Calculated properties

MS2 run on rock-salt NbC [Fm-3m] finished: longitudinal sound velocity = 8.83 km s⁻¹, transverse speed of sound = 5.29 km s⁻¹, ΘD = 775 K [measured: Debye temperature = 761 K (calorimetric, per gram-atom of alloy, low-temperature heat capacity)]
DFT (PBE) run on Eu2O2(SO4) [C2/c] finished: longitudinal sound velocity = 4.88 km s⁻¹, transverse speed of sound = 2.43 km s⁻¹, ΘD = 346 K [measured: Debye temperature = 360 K (powder, calorimetric, common value for Y, La and Eu compounds, +/-50 K, heat-pulse calorimetry)]
RPBE run on diamond-cubic Ge [Fd-3m] finished: longitudinal sound velocity = 4.80 km s⁻¹, transverse speed of sound = 2.99 km s⁻¹, ΘD = 336 K [measured: longitudinal speed of sound = 5400 m/s (low frequency), transverse speed of sound = 3.1 km/s (293 K), Debye temperature = 370 K (diamond)]
DFT (PBE) run on B2 caesium bromide finished: longitudinal sound velocity = 2.24 km s⁻¹, transverse speed of sound = 1.25 km s⁻¹, ΘD = 117 K [measured: longitudinal speed of sound = 2.478 km/s (CsCl type, single crystal, 298 K, Hill average of single-crystal constants, ultrasonic pulse), transverse speed of sound = 1.413 km/s (CsCl type, single crystal, 286 K, Hill average of single-crystal constants, ultrasonic pulse), Debye temperature = 145 K (single crystal)]
r²SCAN+D3 run on alunite (KAl3S2O14H6) finished: longitudinal sound velocity = 7.12 km s⁻¹, transverse speed of sound = 4.43 km s⁻¹, ΘD = 682 K
vdW-DF3-opt2 run on Co3YB2 [P6/mmm] finished: longitudinal sound velocity = 7.22 km s⁻¹, transverse speed of sound = 4.15 km s⁻¹, ΘD = 622 K [measured: Debye temperature = 573 K (calorimetric, specific heat)]
revPBE+D3 run on rock-salt lithium fluoride finished: longitudinal sound velocity = 7.39 km s⁻¹, transverse speed of sound = 4.56 km s⁻¹, ΘD = 747 K [measured: longitudinal speed of sound = 7.323 km/s (isotropic speed), transverse speed of sound = 4.31 km/s, Debye temperature = 701 K (300 K, from elastic constants, elastic origin inferred)]
revTPSS run on paraguanajuatite (dibismuth triselenide) finished: longitudinal sound velocity = 2.29 km s⁻¹, transverse speed of sound = 1.40 km s⁻¹, ΘD = 137 K [measured: Debye temperature = 182 K]